* LiSrN in No. 131: r2SCAN principal EFG component Vzz at the Li site -0.77 ×10²¹ V/m², Li-site field-gradient asymmetry parameter 0.06, magnitude of the Li quadrupole coupling constant 0.740 MHz, highest-frequency Li NQR line 0.370 MHz, principal EFG component Vzz at the Sr site -7.06 ×10²¹ V/m², Sr-site field-gradient asymmetry parameter 0.00
* CaLa4Zn in No. 123: r2SCAN partial DOS of Ca 3d states at EF per eV and Ca atom 0.68, partial DOS of La 5d states at EF per eV and La atom 1.13, partial DOS of La 4f states at EF per eV and La atom 0.12, partial DOS of Zn 3d states at EF per eV and Zn atom 0.014
* Pb4EuSb3O13 in No. 8: r²SCAN shifted to the HSE06 gap n(589 nm) nearly ⊥ ab 2.11, refractive index at 589 nm for light polarized along b 2.11, index of refraction at 589 nm along a principal axis tilted 3° from a 2.13
* LaPd2Al9 in No. 141: r2SCAN ratio of absorption cross-section to particle volume for a small sphere suspended in water at wavelengths of 400 to 700 nm 12 μm²/μm³, ratio of absorption cross-section to particle volume for a small sphere suspended in water at wavelengths of 700 to 1350 nm 3.1 μm²/μm³
* Nb4MoGe3 in No. 140: r2SCAN Nb 4d PDOS per atom integrated over occupied states 4.3, barycentre of the filled part of the Nb 4d band referenced to the Fermi energy -2.46 eV, Mo 4d PDOS per atom integrated over occupied states 5.2, barycentre of the filled part of the Mo 4d band referenced to the Fermi energy -2.80 eV, Ge 4s PDOS per atom integrated over occupied states 1.2, barycentre of the filled part of the Ge 4s band referenced to the Fermi energy -9.71 eV
* Tl4AtCl3 in No. 65: r²SCAN+rVV10 density of states effective mass for electrons 0.54 m_e, effective density of states in the conduction band at 300 K 9.9e+18 cm^-3, energy difference between the first and second conduction bands 0.12 eV, mh 0.38 m_e, valence-band density-of-states effective mass 0.41 m_e, valence band effective density of states Nv at 300 K 6.7e+18 cm^-3
* YCuSi in P-6m2: r2SCAN N(EF) 0.51 per eV per atom
* Ba3Ga2As4 in No. 12: r²SCAN+rVV10 plasma frequency 0.45 eV, rms Fermi velocity ⟨v_F²⟩^(1/2) 2.30 ×10⁵ m/s, figure of merit ρ0λ 618 ×10⁻¹⁶ Ω m², lowest Drude plasma frequency 0.21 eV, maximum plasma energy ħω_p 0.71 eV, product of bulk resistivity and mean free path (ρ0λ) along the optimal axis 271 ×10⁻¹⁶ Ω m²
* Mg2Rh5PtB2 in No. 127: r2SCAN bare conduction-electron plasma energy Ep 4.24 eV, minimum unscreened plasma energy over polarizations 2.63 eV, first (lowest) plasmon energy 15.95 eV, LSPR quality factor −ε′/ε″ (λ = 633 nm) 0.16, solar energy absorption of an opaque layer 39 %, luminous transmittance T_lum for a 10 nm thin film 21 %
* C8H7CuIN3 in No. 2: r²SCAN+rVV10 stiffness matrix element C11 26.1 GPa, stiffness matrix element C12 15.6 GPa, stiffness matrix element C13 9.2 GPa, stiffness matrix element C22 19.1 GPa, stiffness matrix element C23 11.3 GPa, stiffness matrix element C33 22.5 GPa
* Sr2Pd4GaSb3 in P-4m2: r2SCAN Pd 4d PDOS per atom integrated over occupied states 9.4, barycentre of the filled part of the Pd 4d band referenced to the Fermi energy -3.34 eV, Ga 4s PDOS per atom integrated over occupied states 1.4, barycentre of the filled part of the Ga 4s band referenced to the Fermi energy -6.17 eV, Ga 4p PDOS per atom integrated over occupied states 2.2, barycentre of the filled part of the Ga 4p band referenced to the Fermi energy -2.79 eV
* ScRhB4 in Cmmm: r2SCAN average volume per atom 9.4 Å3/atom
* Y6Co2Te in No. 71: r2SCAN partial DOS of Y 4d states at EF per eV and Y atom 0.52, partial DOS of Co 3d states at EF per eV and Co atom 0.37, partial DOS of Te 5s states at EF per eV and Te atom 0.027, partial DOS of Te 5p states at EF per eV and Te atom 0.069
* PtSi in P63/mmc: r2SCAN ΔHf -0.59 eV/atom [experiment: PtSi (Pnma): formation enthalpy -120 kJ/mol (298.15 K)]
* Mg2Au8Ga in No. 71: r2SCAN real permittivity ε′ at 633 nm -16, imaginary dielectric function ε2(633 nm) 14
* ZrTaMnFe in No. 216: r2SCAN shortest Ta–Mn bond length 2.69 Å, shortest Zr–Fe bond length 2.69 Å, shortest Zr–Mn bond length 2.69 Å
* CuAs2Se in No. 156: r²SCAN+rVV10 ratio of absorption cross-section to particle volume for a small sphere suspended in water at wavelengths of 400 to 700 nm 13 μm²/μm³, ratio of absorption cross-section to particle volume for a small sphere suspended in water at wavelengths of 700 to 1350 nm 11 μm²/μm³
* WMoSe3S in No. 156: r²SCAN+rVV10 me* 0.43 m_e
* CaY2ScCo in No. 123: r2SCAN resistivity–mean free path product along the worst axis 29.3 ×10⁻¹⁶ Ω m²
* Tl3CmCl6 in No. 14: r²SCAN+rVV10 ΔE_hull 49 meV atom⁻¹, cohesion energy 3.67 eV/atom, density ρ 5.72 g/cm3, total magnetization 7 μB per formula unit, formation energy E_f calculated with spin–orbit coupling (SOC) -1.699 eV/atom
* La2PdAuZn4 in No. 38: r2SCAN ratio of absorption cross-section to particle volume for a small sphere suspended in water at wavelengths of 400 to 700 nm 18 μm²/μm³, ratio of absorption cross-section to particle volume for a small sphere suspended in water at wavelengths of 700 to 1350 nm 5.8 μm²/μm³
* tetragonal Cu2S: r2SCAN Cu 3d PDOS per atom integrated over occupied states 9.8, occupied Cu 3d band centre relative to the VBM -2.47 eV, S 3p PDOS per atom integrated over occupied states 5.0, occupied S 3p band centre relative to the VBM -4.64 eV
* UCuAs2 in P4/nmm: r2SCAN U 6d PDOS per atom integrated over occupied states 2.7, U 5f PDOS per atom integrated over occupied states 3.0, barycentre of the filled part of the U 5f band referenced to the Fermi energy -0.92 eV, Cu 3d PDOS per atom integrated over occupied states 9.7, barycentre of the filled part of the Cu 3d band referenced to the Fermi energy -3.60 eV, As 4s PDOS per atom integrated over occupied states 1.5
* TiV5Mo4 in No. 123: r2SCAN average volume per atom 14.5 Å3/atom